zinc-blende ScN by r²SCAN -> atomic volume 14.5 Å³/atom; vs experimental value: ScN (Fm-3m): volume 11.39 Å³/atom (diffraction)
AuCu3-type ScPd$_3$ by PET-OMAD-S (machine-learned potential) -> atomic volume 15.4 Å³/atom; vs experimental value: volume 15.50 Å³/atom (diffraction)
beta-GaSe [P63/mmc], at 1 GPa by HSE06@PBE -> computed direct gap E$_g$,dir 1.624 eV; vs experimental value: GaSe (P63/mmc) at ambient pressure: smallest direct gap 1.97 eV (powder, diffuse reflectance)
Pd$_2$GeSi [Pmn2$_1$], uniaxial [001] strain of -0.75% by SevenNet-0 (machine-learned potential) -> atomic volume 15.7 Å³/atom
barium calcium titanium oxide (BaCaTi$_2$O$_6$) [Imm2] by GGA-PBEsol (remark: doubtful) -> hole effective mass (harmonic mean over directions) 1.401 m_0
HfZrSi2O8 [Pmm2] by LDA -> hole effective mass (harmonic mean over directions) 2.801 m_0
CdPbI4 [P3m1], +3.6% biaxial strain in the (0001) plane by PBE+D3(BJ) -> a 4.528 Å, cell parameter along the c axis 13.52 Å, crystal density 5.724 g cm⁻³, average nearest-neighbour interatomic distance 3.151 Å, minimum distance from Pb to its nearest neighbors 3.235 Å, distance from Pb to its farthest first-shell neighbor 3.236 Å
alpha-MoCl$_3$ by r²SCAN+rVV10 -> largest local spin magnetic moment μ$_{spin}$ 1.524 μ_B
barium palladium mercury oxide (Ba$_2$PdHgO$_4$) [P4/mmm] by r²SCAN (remark: doubtful) -> average DOS within approximately ±0.2 eV of the Fermi level 0.190 states/eV per atom
tungsten telluride (WTe$_2$), free-standing 2D crystal by HSE06@PBE -> electron affinity (EA) 3.11 eV
Mo$_2$Ag$_2$Cu intermetallic [I4mm] by GGA-PBE -> computed electronic band gap 0.00 eV
GeSc$_2$Se$_2$Te$_2$ [I-4m2] by PET-MAD-S 1.6 (machine-learned potential) -> ΔH$_f$ -1.13 eV per atom
NaSrIn3P4 [P-43m] by MACE-MPA-0+D3(BJ) (machine-learned potential) -> frequency of the lowest Γ-point optical mode (negative values denote imaginary frequencies) 49.54 cm-1
HfSiC$_2$ [R3m] by GGA-PBEsol -> ΔH$_f$ -0.01 eV per atom
HgS [P63mc] by LDA -> ΔH$_f$ -0.24 eV per atom; vs experimental value: HgS (phase not stated): formation enthalpy -0.3014 eV/atom (298 K)
c-Zr3N4 [I-43d] by LDA -> computed direct gap E$_g$,dir 0.768 eV; vs experimental value: band gap 1.6 eV (cubic Th3P4 type, direct; spectroscopy combined with theory, soft X-ray spectroscopy)
W2Mo2S7Se [Pm], -2.4% biaxial strain in the (001) plane, other dimensions held by PBE+D3(BJ) (remark: doubtful) -> average electron effective mass 0.72 m_0
AlBSb2, sheet by GGA-PBEsol -> computed direct gap E$_g$,dir 1.038 eV
Bi6Te5Se [P3m1], -3% biaxial strain in the (0001) plane by PBE+D3(BJ) -> elastic strain energy 12.72 meV/atom, average in-plane stress (tensile positive) -2.115 GPa
ReMo2WSe8 [Pmm2], +2% biaxial strain in the (010) plane by PBE+D3(BJ) -> a 3.317 Å, cell length b 12.61 Å, cell parameter along the c axis 5.785 Å, crystal density 8.192 g cm⁻³, average nearest-neighbour interatomic distance 2.527 Å, minimum distance from W to its nearest neighbors 2.539 Å
NaCl-type NaI by GW (G0W0 from LDA) -> computed electronic band gap 5.63 eV; vs experimental value: band gap 5.9 eV (at an uncertain temperature)
CPb3 [Pm], -3.6% uniaxial strain along [100] by GGA-PBE -> average DOS within approximately ±0.4 eV of the Fermi level 0.372 states/eV per atom
copper iron tin oxide (CuFeSn$_2$O$_6$) [R3] by MACE-MPA-0 (machine-learned potential) -> C11 229.1 GPa, C12 143.8 GPa, C13 95.11 GPa, C33 165.4 GPa, C44 6.94 GPa
rh-In$_2$O$_3$ by GGA-PBEsol -> atomic volume 12.7 Å³/atom; vs experimental value: volume 12.61 Å³/atom (diffraction)